First-principles data

Experiment gives CuScO2 (3-layer polytype, R-3m) an optical gap of 3.88 eV (powder, UV-vis absorption spectra). Within DFT-r2SCAN, hexagonal delafossite copper scandium oxide is found to have a calculated E_g^dir of 2.57 eV.
Within DFT-HSE06, SrCa4O5 in I4/m is found to have a calculated E_g^dir of 5.23 eV, a bandgap calculated with spin–orbit coupling (SOC) of 5.16 eV, a crystal density of 3.76 g/cm³ and an energy relative to competing phases of 22 meV per atom.
Within DFT-HSE06, GeSiO4 in I-4 is found to have a calculated E_g^dir of 6.83 eV, a crystal density of 2.90 g/cm³ and an energy relative to competing phases of 15 meV per atom.
CsCuPdSe5 in P2_1/m was studied in DFT-HSE06, where its calculated E_g^dir equals 1.82 eV.
HfTaN3 in Pnma was studied in DFT-HSE06, where its calculated E_g^dir equals 0.54 eV, its crystal density equals 12.69 g/cm³ and its energy relative to competing phases equals 72 meV per atom.
Within DFT-HSE06, K2Ag2GeS4 in Fddd is found to have a calculated E_g^dir of 2.80 eV and a bandgap calculated with spin–orbit coupling (SOC) of 2.79 eV.
hafnium germanate in I4_1/amd was studied in DFT-HSE06, where its calculated E_g^dir equals 6.29 eV, its crystal density equals 7.51 g/cm³ and its energy relative to competing phases equals 10 meV per atom.
Within DFT-HSE06, LaMoN3 in C2/c is found to have a calculated E_g^dir of 3.11 eV and a bandgap calculated with spin–orbit coupling (SOC) of 3.09 eV.
Within DFT-HSE06, Cu2ZnSnTe3Se in Cm is found to have a calculated E_g^dir of 0.57 eV, a crystal density of 5.83 g/cm³ and an energy relative to competing phases of 22 meV per atom.
AgZnInTe3 in C222_1 was studied in HSEsol, where its calculated E_g^dir equals 1.24 eV, its crystal density equals 5.97 g/cm³ and its energy relative to competing phases equals 9 meV per atom.
Nd3FeGaSe7 in P6_3 was studied in DFT-HSE06 (remark: 4f levels left out), where its calculated E_g^dir equals 2.49 eV.
Sr3Mg8V(PO4)8 in P-3 was studied in PBE0, where its calculated E_g^dir equals 4.03 eV, its crystal density equals 3.02 g/cm³ and its energy relative to competing phases equals 15 meV per atom.
Within DFT-r2SCAN, BaSi7P10 in P1 is found to have a calculated E_g^dir of 1.13 eV.
Zn4SeS3 in R3m was studied in DFT-HSE06, where its calculated E_g^dir equals 2.77 eV and its bandgap calculated with spin–orbit coupling (SOC) equals 2.64 eV.
Measurements on In0.5Al0.5P (zincblende random alloy, F-43m) find a smallest direct gap of 2.6 eV (film, low-temperature optical absorption). InAlP2 in I-42d was studied in DFT-HSE06, where its calculated E_g^dir equals 2.35 eV, its crystal density equals 3.70 g/cm³ and its energy relative to competing phases equals 2 meV per atom.
Experimentally, InGaO3 (C2/m) has a band gap of 3.3 eV (β-Ga2O3 type, approximate). monoclinic InGaO3 was studied in DFT-HSE06, where its calculated E_g^dir equals 3.57 eV and its bandgap calculated with spin–orbit coupling (SOC) equals 3.51 eV.
Experimentally, LiGaO2 (Pna21) has a band gap of 5.6 eV (powder, optical band gap). LiGaO2 in Pna21 was studied in DFT-HSE06, where its calculated E_g^dir equals 5.09 eV.
Within rev-vdW-DF2, ZnSbI in Cmcm is found to have a calculated E_g^dir of 0.32 eV.
Measurements on BaCu2SnS4 (P31) find a band gap of 2.05 eV. Measurements on BaCu2SnS4 (trigonal, P31) find a band gap of 1.88 eV. copper barium tin sulfide in I222 was studied in DFT-HSE06, where its calculated E_g^dir equals 2.01 eV and its bandgap calculated with spin–orbit coupling (SOC) equals 1.96 eV.
K3Al2As3 in P2_1/m was studied in DFT-HSE06, where its calculated E_g^dir equals 2.01 eV and its bandgap calculated with spin–orbit coupling (SOC) equals 2.01 eV.
Within DFT-HSE06, NaTa3O8 in P21/c is found to have a calculated E_g^dir of 5.28 eV and a bandgap calculated with spin–orbit coupling (SOC) of 5.17 eV.
Within DFT-HSE06, Sc2Te5O13 in P-1 is found to have a calculated E_g^dir of 4.27 eV and a bandgap calculated with spin–orbit coupling (SOC) of 4.05 eV.
Within DFT-HSE06, NiHfF6 in Fm-3m is found to have a calculated E_g^dir of 6.66 eV, a crystal density of 4.54 g/cm³ and an energy relative to competing phases of -28 meV per atom.
Within DFT-HSE06, Ba3Sn2 in P4_32_12 is found to have a calculated E_g^dir of 0.94 eV and a bandgap calculated with spin–orbit coupling (SOC) of 0.73 eV.
GaAlN2 in Pmc2_1 was studied in DFT-HSE06, where its calculated E_g^dir equals 4.38 eV, its bandgap calculated with spin–orbit coupling (SOC) equals 4.38 eV, its crystal density equals 4.76 g/cm³ and its energy relative to competing phases equals 3 meV per atom.
Experimentally, TlBiS2 (R-3m) has a band gap of 0.4 eV. Within DFT-HSE06, thallium bismuth sulfide in R-3m is found to have a calculated E_g^dir of 0.84 eV.
Ca6MnN5 in P6_3/mcm was studied in DFT-HSE06, where its calculated E_g^dir equals 2.37 eV.
Experimentally, Cs2S3 (Cmc21) has a density of 3.47 g/cm³. dicesium trisulfide in Cmc2_1 was studied in DFT-HSE06, where its calculated E_g^dir equals 2.50 eV, its bandgap calculated with spin–orbit coupling (SOC) equals 2.45 eV, its crystal density equals 3.32 g/cm³ and its energy relative to competing phases equals -21 meV per atom.
La2MnTiO6 in P21/c was studied in r2SCAN+U, where its calculated E_g^dir equals 2.22 eV.
AsSe2 in C2 was studied in DFT-HSE06, where its calculated E_g^dir equals 2.04 eV.
Mg3Te2Se in Cc was studied in DFT-HSE06, where its calculated E_g^dir equals 3.15 eV, its bandgap calculated with spin–orbit coupling (SOC) equals 2.93 eV, its crystal density equals 3.62 g/cm³ and its energy relative to competing phases equals 13 meV per atom.
Experiment gives BiO2 (C2/c) an optical gap of 2.0 eV (at an unstated temperature) and an optical gap of 2.0 eV (monoclinic, powder, UV-Vis diffuse reflectance). Within DFT-HSE06, bismuth tetroxide in C2/c is found to have a calculated E_g^dir of 2.42 eV and a bandgap calculated with spin–orbit coupling (SOC) of 2.34 eV.